Crystal & Symmetry & Case & expt. & Method & Remark & Result \\
\hline
InAlSb2 & Cm & -0.75% biaxial strain in the (010) plane & - & optB88-vdW & - & hole effective mass (harmonic mean over directions) 0.120 m_0 \\
Sr2BiNbO6 & Amm2 & - & - & r²SCAN+rVV10 & - & theoretical direct band gap 3.736 eV \\
cubic perovskite PbCrO3 & Pm-3m, No. 221 & in the PbTiO3 lattice & - & PBEsol+U & - & theoretical band-gap energy 0.0 eV \\
W2MoC2Si & Amm2 & +4.5% shear strain between [001] and [010] & - & GGA-PBE & - & mean nearest-neighbour distance 2.256 Å; shortest center-to-vertex distance in the W coordination polyhedron 2.188 Å; longest W–X distance (X = first-shell neighbor) 2.219 Å \\
rock-salt ZrN & - & - & bulk modulus 248 GPa & DFT-LDA & - & bulk elastic modulus 286 GPa \\
InGaNSb & R3m, No. 160 & +0.8% biaxial strain parallel to (10-10) & - & GGA-PBE & - & c-axis length 20.20 Å; calculated density 5.870 g/cc; mean nearest-neighbour distance 2.212 Å; shortest center-to-vertex distance in the N coordination polyhedron 1.952 Å; longest N–X distance (X = first-shell neighbor) 1.952 Å; ε⊥ (normal to the (10-10) plane) -0.907 % \\
Ni2CuAl2 & P3m1, No. 156 & - & - & r²SCAN & - & volume 13 Å³/atom \\
ZrTe & P-6m2 & -0.75% biaxial strain in the (0001) plane & unstrained ZrTe (P-6m2): volume 23.68 Å³/atom (diffraction) & MACE-MPA-0 (machine-learned potential) & - & volume 23 Å³/atom \\
W4Mo2Ir3Ag3 & Pm, No. 6 & - & - & PET-OMAD-S (machine-learned potential) & - & volume 15 Å³/atom \\
Ti2CoAl3 & P4mm, No. 99 & at p = 5 GPa & - & WC & - & volume 14 Å³/atom \\
ordered Sc0.4In0.2Al0.4N & C2/m, No. 12 & - & - & HSE & doubtful: it includes the strain energy of another functional's geometry & energy relative to the Imm2 ordering with 37% unlike pairs -0.758 meV per atom \\
ScHfCu2 & P4/mmm & +0.5% uniaxial strain along [100] & - & GGA-PBEsol & - & softest optical mode frequency at q = 0 (negative if unstable) 108.2 1/cm \\